Q: What does BEEF-vdW give for NiV3N in No. 221?
A: The average volume per atom is 12 Å3/atom.

Task: estimate the HSE06+D3 result for monoclinic ferrocene (C10H10Fe) (at 4 GPa).
Answer: average volume per atom 8 Å3/atom

Task: estimate the r2SCAN+rVV10 result for IrSb3Se3S5 in No. 8.
Answer: average volume per atom 23 Å3/atom

Task: estimate the PET-OMat-S (machine-learned potential) result for HgCdSeTe in P-4m2.
Answer: average volume per atom 33 Å3/atom

Q: What does SevenNet-l3i5 (machine-learned potential) give for CrNa3H6 in No. 12 (-1.5% biaxial strain parallel to (001))?
A: The average volume per atom is 11 Å3/atom.

Task: estimate the r²SCAN result for scandium monotelluride in No. 194 (-1% biaxial strain parallel to (0001)).
Answer: average volume per atom 25 Å3/atom
As measured, unstrained ScTe (P63/mmc) has a volume of 24.71 Å³/atom (293 K, diffraction).

Task: estimate the PBEsol result for CaAl2ZrO6 in R3.
Answer: average volume per atom 10 Å3/atom

Q: What does LDA give for Pd7Tl in Fm-3m?
A: The average volume per atom is 15 Å3/atom.

Q: What does PBEsol give for Ti6TeS in No. 38 (Amm2 chemical order, 67% hetero-pairs)?
A: The average volume per atom is 16 Å3/atom.

Q: What does r²SCAN give for Pb2SiGe2 in R3m?
A: The average volume per atom is 28 Å3/atom.

Task: estimate the PBEsol result for Mo3Sb in No. 223 (+3% biaxial strain parallel to (001)).
Answer: average volume per atom 17 Å3/atom

Task: estimate the optB86b-vdW result for tungsten diboride in No. 166.
Answer: average volume per atom 10 Å3/atom
When WB2 (P6/mmm) is measured, the volume is 8.03 Å³/atom (diffraction).